{"formula": "low-temperature monoclinic BaBiO3", "sg": "P21/c", "case": "temperature: 300", "xc": "r2SCAN meta-GGA", "lattice thermal conductivity along c at 300 K by the Boltzmann equation in r2SCAN [W/(m K)]": 1.02, "experiment": "BaBiO3 (C2/m): thermal conductivity 1.6 W/(m K) (295 K)"}
{"formula": "zircon-type NbBO4", "case": "temperature: 300, grain: 20", "xc": "r2SCAN meta-GGA", "lattice thermal conductivity along c at 300 K by the Boltzmann equation in r2SCAN [W/(m K)]": 46.24}
{"formula": "CuHg2CdGaTe5", "sg": "C222_1", "case": "temperature: 300", "xc": "r2SCAN+rVV10", "lattice thermal conductivity along c at 300 K by the Boltzmann equation in r2SCAN [W/(m K)]": 0.91}
{"formula": "CsHg3Cd3GeAs3Se12", "sg": "R3", "case": "temperature: 300", "xc": "r2SCAN+rVV10", "lattice thermal conductivity along c at 300 K by the Boltzmann equation in r2SCAN [W/(m K)]": 0.55}